Computed values

Compound  Space group  Case  experimental value  Functional  Remark  Result
Au₆TaSb  P4/mmm  -  -  optB86b-vdW  -  computed band gap 0.00 eV
ordered Sn₀.₅Ge₃.₅C  I4̄m2  -  -  PBEsol  -  density of states within about 0.2 eV of the Fermi level 0.150 states/eV per atom
Sn₂HgLu  P4/nmm  -  -  PBEsol  -  bulk modulus 70 GPa
ordered RbK₀.₅Na₀.₅CuSb  Pm  -  -  r2SCAN  -  energy of formation -0.37 eV/atom
C₁₀H₁₂N₂O₈S₂  P1̄  -  -  rVV10  -  energy of formation -0.47 eV/atom
C₂H₆N₁₀S₂  P1̄  (001) in-plane biaxial strain of +0.5%  -  HSE06+BSE  -  binding energy of the lowest direct exciton 1.347 eV; energy of the lowest bright exciton 2.159 eV
C₁₀H₁₀F₆ClN₂P  C2/m  -  -  HSE06+D3  -  volume 11.7 Å³/atom
PdFe₃  Pmmn  -  -  PBEsol+DMFT  -  largest lasting moment of a d shell in the paramagnet 2.555 μB; largest instantaneous moment of a d shell 2.774 μB
AuCu₃S₂  R32  uniaxial strain ε = +1.5% along [0001]  -  PBEsol  -  hole mass (harmonic mean over directions) 1.312 m_e; energy relative to the unstrained cell 0.756 meV/atom; uniaxial stress, positive in tension 0.994 GPa
Bi₃In₇As₂Sb₂  R3m  -  -  MS-PBEl  doubtful: it includes the strain energy of another functional's geometry  energy of formation -0.07 eV/atom
CuAl2-type FeGe₂  -  uniaxial strain ε = +1.5% along [001]  -  LAK  -  volume 15.6 Å³/atom
C₂N₂S₂  P2₁2₁2₁  using the C₂N₂Se₂ cell parameters  -  HSE06+D3(BJ)  -  computed smallest direct gap 4.084 eV
GaAg₂Mn  P4/mmm  using the MnCu₂Ga cell parameters  -  r2SCAN  -  net moment 0.00 μB/atom
SnBiSe3  R-3  +1.6% biaxial strain in the (0001) plane, other dimensions held  -  r²SCANh  -  computed band gap 0.74 eV
BiIn₅Pd₂Ni₂  P3m1  -  -  r2SCAN  -  volume 19.6 Å³/atom
Ir₄MnLu₂As₃  P4̄m2  -  -  PBEsol  not the ground state  density 13.84 g/cm³; mean distance to the nearest neighbour 2.533 Å; lattice constant a 4.043 Å; lattice constant c 10.26 Å; mean distance from the Lu site to its 16 nearest neighbours 3.178 Å
Zn₄CuO₅  Immm  -  -  r2SCAN  -  energy of formation -1.35 eV/atom
Pd₃GdB  Pm3̄m  -  -  HSE06  -  computed band gap 0.00 eV
Bi₂Te₃O₁₀  C2/c  (001) in-plane biaxial strain of -2.25%  -  r2SCAN  -  lattice constant a 15.90 Å; lattice constant b 7.651 Å; lattice constant c 8.289 Å; density 6.760 g/cm³; mean distance to the nearest neighbour 1.908 Å; shortest distance from Bi to its first shell of neighbours 2.207 Å
CoRuMo  Amm2  (001) biaxial strain, ε_∥ = +1%, ε_⊥ = 0  -  LDA  -  density of states within about 0.2 eV of the Fermi level 1.052 states/eV per atom
CaZnO2  Pmmn  -  -  PBEsol  -  volume 11.6 Å³/atom
ScIrBa₂O₆  Fm3̄m  -  -  PBEsol  -  energy of formation -2.48 eV/atom
ZnCu₂SiTe₄  Fmm2  -  ZnCu2SiTe4 (stannite, I-42m): density = 5.77 g/cm³ (300 K, X-ray)  r2SCAN  -  lattice constant a 8.456 Å; lattice constant b 8.459 Å; lattice constant c 11.90 Å; density 5.706 g/cm³; mean distance to the nearest neighbour 2.570 Å
SnLi₂STe₂  P3m1  -  -  r2SCAN  -  energy of formation -0.64 eV/atom
La4Ti3O12  R-3  -  optical gap = 3.9 eV (at an unstated temperature, from a diffuse-reflectance Tauc plot, on a powder)  PBE0  -  computed smallest direct gap 5.364 eV
Sr2NiO2ClI  I4mm  -  -  PET-OMat-S (machine-learned potential)  doubtful: it relaxed to a cell whose proportions differ from the given one's by over 8%  shear modulus (Hill average) 16.88 GPa; Young's modulus (Hill average) 42.79 GPa; elastic constant C11 103.0 GPa; elastic constant C12 47.87 GPa; elastic constant C13 12.39 GPa; elastic constant C33 21.11 GPa
Pb₃Sn₃Se₅Te  P4mm  -  -  PET-OMAD-S (machine-learned potential)  without LO-TO splitting  top optical phonon 139 cm-1
GaZn₂AgS₄  Aem2  -  -  PBEsol  -  volume 20.1 Å³/atom
Ru2NiGe2  I4mm  -  -  r2SCAN  -  energy of formation -0.09 eV/atom
C₃H₃N₇O₃  P1̄  (100) in-plane biaxial strain of -1.6%  -  CAM-B3LYP  -  computed band gap 7.45 eV
CoSbTe  Pmn21  -  -  r2SCAN  -  volume 20.9 Å³/atom
CdPd₅  C2/m  -  -  HSE06  -  density of states within about 0.2 eV of the Fermi level 0.864 states/eV per atom